According to DFT (r2SCAN), luzonite AlGa3As4 (space group P-43m) has a highest phonon frequency at q = 0 for the cell used in the calculation of 362.2 1/cm and a ΔH_mix relative to GaAs (F-43m) and AlAs (F-43m) of 3.176 meV per atom.
According to DFT-PBEsol, a (100) slab of Pd-Ni compound PdNi3 (space group Pmmn) (6.2 Å thin film) has an electronic density of states near the Fermi level (within about 0.2 eV) of 1.988 states/eV per atom, a spin polarization around the Fermi energy of -82.81 % and a largest local magnetic moment (spin contribution) of 0.778 Bohr magnetons.
According to PBE+D3(BJ), Mg4ZnO5 (space group R-3m) has a calculated widest band gap in the vicinity of the Fermi level of 3.346 eV and a calculated gap between the highest occupied and lowest unoccupied levels of 3.346 eV.
According to rev-vdW-DF2, molybdenum niobium telluride (MoNbTe4) (space group P-6m2) has an electronic density of states near the Fermi level (within about 0.4 eV) of 0.464 states/eV per atom.
At the DFT (LDA) level, a 2D form of 1T-tin(IV) selenide (3L) shows a cleavage energy of 0.2 J/m2.
At the DFT-PBEsol level, CuBiOTe(100) surface (space group P4/nmm) (6.0 Å thin film) (remark: doubtful) shows an electronic density of states near the Fermi level (within about 0.2 eV) of 0.146 states/eV per atom.
At the DFT-PBEsol level, the (10-10) surface of RuNi (space group R-3m) (5.2 Å film) shows a surface energy of 2.9 J/m2.
At the DFT (r2SCAN) level, Mg2AsH (space group P4/mmm) shows an electronic density of states near the Fermi level (within about 0.4 eV) of 0.039 states/eV per atom.
At the DFT-PBE level, O-site N (N_O) (site 3 of 3) in TiSi2O6 (space group C2) (1 out of 24) shows a total spin moment per cell of 1 Bohr magnetons and a largest local magnetic moment (spin contribution) of 0.504 Bohr magnetons.
Measurements on WSSe (alloy, P63/mmc) find an optical gap of 1.77 eV (1 layer, micro-photoluminescence peak). At the GLLB-SC level, WSSe (space group P-3m1) shows a calculated E_g (direct) of 2.002 eV.
In experiments on KF (Fm-3m), the ionisation energy is 10.44 eV (photoelectric threshold). At the r2SCAN+D3(BJ)-ATM level, a (110) slab of carobbiite (potassium fluoride) (9.4 Å thin film) shows an ionization energy of 5.9 eV.
According to MACE-MPA-0 (machine-learned potential), Ge3Sn3N8 (space group P-6) has a Voigt–Reuss–Hill shear modulus of 47.36 GPa, an isotropic Young's modulus in the Voigt–Reuss–Hill (VRH) scheme of 125.7 GPa, a C11 of 182.8 GPa, a C12 of 95.09 GPa, a C13 of 72.04 GPa and a C33 of 247.5 GPa.
At the PBE+U level, CdMnCl4 (space group P2/m) shows a largest local magnetic moment (spin contribution) of 4.643 Bohr magnetons.
At the r2SCAN+D3(BJ)-ATM level, YLuO3 (space group C2/m) shows an effective mass of electrons of 0.82 m_e.
At the SCAN level, Cd-site Ag (Ag_Cd) in beta-H2CdO2 (1 in every 6, with +1% equibiaxial strain parallel to (0001) in the ordered crystal's frame) (remark: doubtful: it includes the strain energy of another functional's geometry) shows an energy of substitution of 3.0 eV.
At the PBE0@PBE level, a (11-20) slab of magnesium zinc oxide (Mg3ZnO4) (space group P3m1) (4.8 Å thin film) shows an ionization energy of 7.1 eV.